Simulation summary

SnSi4 (space group R3m); PBEsol; atomic volume: 22.6 Å^3/atom
TiSiO4 (space group Cmmm); mBJ; CBM effective mass: 1.10 mₑ
MgCd3Se4 (space group No. 38), +3% uniaxial strain along [100]; PBE; CBM effective mass: 0.09 mₑ
CaSrSn2O6 (space group No. 225); r²SCAN+D3(BJ); directionally averaged hole effective mass (harmonic mean): 1.033 mₑ
rock-salt sodium bromide (space group No. 225), at 3 GPa; PBEsol; atomic volume: 23.3 Å^3/atom; vs experimental value: NaBr (Fm-3m) at ambient pressure: volume 26.65 Å³/atom (305 K, diffraction)
BiSb3SeTe5 (space group R3m), +3% uniaxial strain along [1-100]; PET-MAD-S 1.6+D3(BJ) (machine-learned potential); atomic volume: 32.5 Å^3/atom
ScH2F (space group No. 123); WC (remark: doubtful: it includes the strain energy of another functional's geometry); heat of formation: -1.44 eV/atom
TiNb2MoCo8 (space group P-4m2); PET-OMat-S (machine-learned potential) (remark: without LO-TO splitting); highest Γ-point phonon frequency: 364 cm-1
ZrTi3Si4 (space group No. 25); PBEsol (remark: doubtful: it includes the strain energy of another functional's geometry); heat of formation: -0.59 eV/atom
Sr2FeO3Cl (space group No. 129), no spin; PBEsol; lattice constant a: 3.782 Å; lattice constant c: 14.42 Å; ρ_calc: 5.064 g cm⁻³; mean NN distance: 2.205 Å; vs experimental value: Sr2FeO3Cl (P4/nmm): a = 3.92, c = 14.297 Å
Mn6AlBSb (space group P-6), spins ferromagnetic; PBE; N(E) within ~0.2 eV of EF: 0.986 states/eV per atom; near-EF spin polarization: 32.68 %; maximum local spin moment: 2.518 μB
titanium disulphide, atomically thin sheet, on the lattice of HfS2; HSE06; IP: 6.83 eV
heazlewoodite-type nickel subselenide; LDA; N(E) within ~0.2 eV of EF: 0.392 states/eV per atom
cadmium monosulfide (space group No. 186), +1.2% shear strain between [11-20] and [1-100]; LDA; calculated bandgap: 0.70 eV; vs experimental value: unstrained CdS (phase not stated): band gap 2.42 eV (direct, bulk)
SnSiO4 (space group No. 14), at 2.5 GPa; PBEsol; lattice constant a: 5.249 Å; unit-cell edge length b: 4.536 Å; lattice constant c: 5.261 Å; ρ_calc: 5.998 g cm⁻³; mean NN distance: 1.816 Å; minimum first-shell coordination distance d_min of Si: 1.738 Å
wurtzite zinc monoxide (space group No. 186); LDA; CBM effective mass: 0.14 mₑ; vs experimental value: electron mass 0.27 m_e (wurtzite)